Simulation summary

Fe6Ni3SiGe2 (Imm2)
functional: rev-vdW-DF2
remark: doubtful: it includes the strain energy of another functional's geometry
formation energy per atom: -0.2 eV atom⁻¹

orthorhombic SiC (I212121, No. 24)
functional: non-SCC DFTB (tight binding)
V/N: 12 Å3/atom
expt.: SiC (R3m): volume 10.33 Å³/atom (diffraction)